Computed values

Compound; Space group; System; Theory; Remark; Result; expt.
hexagonal B2 Cl3 I3; P-6; at 1 GPa; r2SCAN+D3(BJ); without LO-TO splitting; highest zone-center phonon 924 cm⁻¹; -
Ga5As4Sb; I-4m2; -; r2SCAN meta-GGA; -; calculated smallest direct gap 0.584 eV; -
tetragonal Au5 La1 Zn1; I-4m2; -; HSE06 hybrid DFT; -; formation energy -0.53 eV per atom; -
rhombohedral Ac1 H6 Rh1; R-3m; -3% biaxial strain parallel to (0001); sX-LDA; -; volume 9.2 Å³ per atom; -
trigonal Hf1 N4 Nb2 V1; P3m1; -; r2SCAN meta-GGA; -; phonon-limited resistivity at 300 K 39.5 μΩ cm; -
tetragonal As1 B1 Ba1 Pt2; I4mm; -; PET-OMat-S (machine-learned potential); -; bulk modulus 74 GPa; -
PtNi2Al3; P4/mmm; -; BEEF-vdW; -; volume 13.1 Å³ per atom; -
monoclinic Br4 In1 K1 Rb2; P2/m; ε_[001] = +2%, uniaxial; sX-LDA; -; calculated band gap 3.44 eV; -
monoclinic Al8 As4 P3 Sb1; Pm; -; HSE06 hybrid DFT; -; "density 3.337 g/cm³; mean distance to the nearest neighbour 2.416 Å; lattice constant a 6.939 Å; lattice constant b 4.003 Å; lattice constant c 13.28 Å; β of the conventional cell 100.0 °"; -
orthorhombic Al2 Ba1 Se2 Te2; Cccm; -; GGA-PBEsol; -; "lowest optical phonon at the zone centre (negative if imaginary) 26.81 cm⁻¹; mean electronic relative permittivity 6.362; long-wavelength refractive index (mean over directions) 2.522"; -
orthorhombic Cd1 S2 Te1 Zn2; Imm2; -; DFT-LDA; -; hole mass (harmonic mean over directions) 0.498 m_e; -
stannite CZGeS; -; -1.5% biaxial strain parallel to (001); DFT-LDA; -; calculated smallest direct gap 0.474 eV; unstrained Cu2ZnGeS4 (stannite, I-42m): band gap = 2.25 eV (300 K, direct)
triclinic calcium pyrovanadate; P-1; -; GGA-PBEsol; without LO-TO splitting; highest zone-center phonon 926 cm⁻¹; -
Au2TeS; Cmc21; -; r2SCAN meta-GGA; -; volume 25.4 Å³ per atom; -
Mg2HgZn2Te5; R3m; +2.25% shear strain between [0001] and [11-20]; HSE06 hybrid DFT; -; "mean distance to the nearest neighbour 2.727 Å; shortest distance from Te to its first shell of neighbours 2.664 Å; longest distance from Te to its first shell of neighbours 2.821 Å"; -
Heusler ZrPd2Al; Fm-3m; -; PET-OMat-S (machine-learned potential); without LO-TO splitting; highest zone-center phonon 228 cm⁻¹; -
orthorhombic Hf1 Ir4 Ti3 Y2; C222; ε_[100] = -0.8%, uniaxial; r2SCAN+SOC; -; calculated band gap 0.00 eV; -
rhombohedral ditin trioxide; R-3; ε_biax = +2.4% in the (0001) plane, all other strains zero; DFT-LDA; doubtful: it relaxed to a cell whose proportions differ from the given one's by over 8%; lowest optical phonon at the zone centre (negative if imaginary) 107.3 cm⁻¹; -
monoclinic Ca4 N6 Nb1 Ta1; C2; -; r2SCAN+D3(BJ)-ATM+SOC; -; electron effective mass 0.38 electron masses; -
cubic Al1 Lu1; Pm-3m; ε_[001] = -0.8%, uniaxial; r2SCAN+SOC; -; "density of states within about 0.2 eV of the Fermi level 0.366 states/eV per atom; mean Fermi velocity 6.863 10⁵ m/s; energy relative to the unstrained cell 0.148 meV/atom; uniaxial stress, positive in tension -0.266 GPa"; -
monoclinic Ag1 Au3 Nb1; Cm; -; GGA-PBEsol; -; volume 16.9 Å³ per atom; -
scheelite-type yttrium vanadate; -; -; PBEsol+U; -; volume 11.7 Å³ per atom; YVO4 (I41/amd): volume = 13.28 Å³/atom (diffraction)
rhombohedral F6 Pd1 Sn1; R-3; +0.75% biaxial strain parallel to (0001); r2SCAN meta-GGA; -; "lattice constant c 14.51 Å; density 4.760 g/cm³; mean distance to the nearest neighbour 2.003 Å; shortest distance from Pd to its first shell of neighbours 2.147 Å; longest distance from Pd to its first shell of neighbours 2.147 Å; strain normal to the (0001) plane -0.438 %"; unstrained F6 Pd1 Sn1 (LiSbF6 type, R-3): c = 14.64 Å
monoclinic Ba1 Mn1 O1 S1; P2_1/m; -; r2SCAN+rVV10; -; largest spin moment on one atom 3.912 μB; -